DFT results

Calculations on ZrMoIr2Si2 in Pmc2_1 (at 4 GPa) with PBEsol yield an average volume per atom of 14.6 Å^3/atom.
With PBEsol, we obtain for Fe in Fm-3m (remark: doubtful) a bulk modulus B of 316 GPa. Experiment gives Fe (bcc, Im-3m) a bulk modulus of 168 GPa.
With PBE, we obtain for Zn3O2S in Imm2 (at 12 GPa) an average volume per atom of 13.2 Å^3/atom.
Calculations on brookite TiO2 in Pbca (-1.6% biaxial strain in the (010) plane) with GFN1-xTB (tight binding) (remark: doubtful) yield a conduction-band effective mass of 2.73 m_e. In the lab, unstrained TiO2 (anatase, I41/amd) shows an electron mass of 1 m_e (single crystal).
With LDA, we obtain for Ba2HfReO6 in P4/mmm an average volume per atom of 13.3 Å^3/atom.
With r²SCAN, we obtain for ordered Sn0.5Si0.5O2 in Cc (+1.2% uniaxial strain along [010]) a maximum first-shell bond length around silicon of 1.640 Å and an average strain perpendicular to the loading direction of 0.035 %.
With LAK, we obtain for NbTiO4 in Pmn2_1 (remark: doubtful) an electronic density of states near the Fermi level (within about 0.4 eV) of 0.401 states/eV per atom.
With SevenNet-l3i5 (machine-learned potential), we obtain for cubic SrTiO3 a bulk modulus B of 165 GPa. As measured, SrTiO3 (Pm-3m) has a bulk modulus of 177 GPa (cubic perovskite, 298 K).
Calculations on LaAgNi in P-6m2 with vdW-DF yield a computed VBM–CBM gap of 0.00 eV.
With PBE, we obtain for GaAlO3 in R-3 (+1.6% biaxial strain in the (0001) plane, other dimensions held) a mean NN distance of 1.923 Å, a min. Ga–1NN distance of 1.954 Å and a maximum first-shell bond length around gallium of 2.152 Å.
With PBE+D3(BJ), we obtain for Te in Pm-3m (started as Pm-3m) a unit-cell parameter a of 3.143 Å, a density ρ of 6.824 g/cm³, a mean NN distance of 3.143 Å and a d_min(Te–any atom) of 3.143 Å. Experimentally, Te (hexagonal-rhombohedral, P3121) has a density of 6.24 g/cm³ (293 K).
Calculations on Zr2TiGeO8 in Cm (at 5 GPa) with PBEsol (remark: doubtful) yield a reciprocal of the direction-averaged inverse hole effective mass of 8.255 m_e.
With PBE, we obtain for rock-salt TaC in Fm-3m (remark: without LO-TO splitting) a highest optical phonon frequency at Γ of 539 cm-1.
With PBE+D3(BJ), we obtain for CdI2-type MgBr2 in P-3m1 a static dielectric constant of 6.2.
Calculations on a 2D sheet of HfZrSn2Se8 with PBEsol yield a work function φ of 5.82 eV.
With PBE, we obtain for CdHgZnSe3 in P3m1 an E_form of -0.50 eV/atom.
With PBE, we obtain for YInSi2O7 in C2 an avg. NN distance at the In site (6 neighbors) of 2.205 Å.
With PBEsol, we obtain for Ga2S2Te in I4_1md (+0.8% biaxial strain in the (001) plane) a conduction-band effective mass of 0.39 m_e.
With WC+SOC, we obtain for NbP in P-6m2 (-1.5% biaxial strain in the (10-10) plane) an electronic density of states near the Fermi level (within about 0.2 eV) of 0.322 states/eV per atom and a mean magnitude of the group velocity on the Fermi surface of 3.173 10⁵ m/s.
With HSE06@PBE, we obtain for ordered Cd0.25Zn0.75O in Amm2 (+1% biaxial strain in the (001) plane) a computed VBM–CBM gap of 1.75 eV. Experiment gives Cd0.25Zn0.75O (alloy, P63mc) a band gap of 2.46 eV (film, near-band-edge luminescence).
With PBE, we obtain for Tb5Co2C6 in R-3m a unit-cell parameter a of 5.638 Å and a c-axis lattice parameter of 22.75 Å.
With mBJ, we obtain for CdZn2S2Se in P3m1 (-1.2% biaxial strain in the (0001) plane) a conduction-band effective mass of 0.24 m_e.
Calculations on η2-AlCu (+0.8% biaxial strain in the (100) plane) with EAM (force field) yield a ΔE vs. the undeformed cell of 1.216 meV atom⁻¹ and a half-trace of the in-plane stress tensor (compression negative) of 1.797 GPa.
With r²SCAN, we obtain for Ca2TiZrO6 in P4/mmm a conduction-band effective mass of 0.64 m_e.
Calculations on Na2O in Pn-3m (on the lattice of Ag2O) with WC yield a computed direct band gap of 0.831 eV.
Calculations on SnGe10Si in Pm (+2.25% shear strain between [001] and [010]) with r²SCAN yield an electronic density of states near the Fermi level (within about 0.4 eV) of 0.032 states/eV per atom, a ΔE vs. the undeformed cell of 1.732 meV atom⁻¹ and a shear stress τ of 1.046 GPa.
With MACE-MPA-0+D3(BJ) (machine-learned potential), we obtain for Sn2GeSiO8 in Cmmm (-3% uniaxial strain along [010]) an average volume per atom of 10.2 Å^3/atom.
With PBE+U, we obtain for SrCoNiF7 in C2 a unit-cell parameter a of 10.80 Å, a lattice parameter b of 9.890 Å, a c-axis lattice parameter of 5.428 Å and an interaxial angle β in the conventional cell of 118.5 degrees.
Calculations on LaCaBi in I4/mmm with SevenNet-0 (machine-learned potential) yield an average volume per atom of 33.6 Å^3/atom.
Calculations on GePb2O6 in C222 with r²SCAN yield an E_form of -0.87 eV/atom.
Calculations on CaCO3 in Pnma (-1% uniaxial strain along [001]) with PBE yield a conduction-band effective mass of 1.42 m_e.
With r²SCAN, we obtain for Cr in Im-3m an electronic density of states near the Fermi level (within about 0.2 eV) of 0.600 states/eV per atom, a mean magnitude of the group velocity on the Fermi surface of 5.662 10⁵ m/s, an arithmetic mean of the Voigt and Reuss shear moduli of 140.8 GPa, a Hill Young's modulus EH of 361.6 GPa, an elastic constant C11 of 542.8 GPa and an elastic constant C12 of 147.6 GPa. When it is measured, the shear modulus is 115.4 GPa, the Young's modulus is 290 GPa (wire), the C11 is 339.8 GPa (bcc, 298 K) and the C12 is 68 GPa (bcc, single crystal, 300 K, adiabatic).